DFT results

Calculations on Co2 Fe2 Ni1 in C2/m (at 10 GPa) with GGA-PBEsol yield a D(E) averaged from about 0.2 eV below to about 0.2 eV above EF of 0.987 states/eV per atom, a spin polarization ratio near the Fermi energy of -51.66 % and a max. atomic spin moment ms of 2.504 Bohr magnetons. As measured, unstrained MnTe (hexagonal, P63/mmc) has a density of 6.2 g/cm³. Calculations on MnTe in Cmc21 (-0.75% uniaxial strain along [010]) with GGA-PBEsol yield a lattice parameter along the a axis of 4.393 Å, a b-axis lattice constant of 7.322 Å, a unit-cell parameter c of 7.202 Å, a ρ of 5.234 g/cm^3, an avg. NN distance rNN of 2.652 Å and a shortest Te–X distance (X in the first shell) of 2.652 Å. With revPBE, we obtain for Lu2 Ni3 Si5 in Ibam a D(E) averaged from about 0.4 eV below to about 0.4 eV above EF of 0.282 states/eV per atom. With r²SCAN, we obtain for Al1 C2 Nb1 in P63mc an average volume per atom of 13 Å3/atom. Measurements on Cd1 Se1 (P63mc) find a bulk modulus of 54 GPa (polycrystal, 298 K). Calculations on Cd1 Se1 in P3221 with PET-MAD-S 1.6 (machine-learned potential) yield a compression modulus of 45 GPa. Calculations on Al1 As3 Ga1 In1 in P3m1 with GFN1-xTB (tight binding) yield an average volume per atom of 24 Å3/atom. Calculations on O6 Sn1 Sr2 Zr1 in I4/m (+1.5% biaxial strain in the (100) plane, other dimensions held) with MACE-MPA-0 (machine-learned potential) yield a strain energy of 6.761 meV per atom and a half-trace of the in-plane stress tensor (compression negative) of 4.947 GPa. Calculations on kappa-Fe3AlC in Pm-3m with AM05 yield a net magnetic moment μ of 0.3 μ_B/atom. With GGA-PBEsol, we obtain for Cs2ZnSeSO6 in R-3m (+0.5% biaxial strain in the (0001) plane) a lattice parameter along the a axis of 5.549 Å, a unit-cell parameter c of 41.71 Å, a ρ of 4.821 g/cm^3, an avg. NN distance rNN of 1.953 Å, a shortest Cs–X distance (X in the first shell) of 3.090 Å and a maximum distance from Cs to its first-shell neighbors of 3.764 Å. Experimentally, Co (Fm-3m) has a volume of 11.17 Å³/atom (diffraction). With GGA-PBE, we obtain for face-centered cubic Co an average volume per atom of 11 Å3/atom. With DFT-LDA, we obtain for TaMoSe3Te in P3m1 (remark: doubtful) a net magnetic moment μ of 0.0 μ_B/atom. Calculations on Hf1 N3 Ta1 Ti1 in P3m1 with GGA-PBE yield a formation energy per atom of -1.4 eV per atom.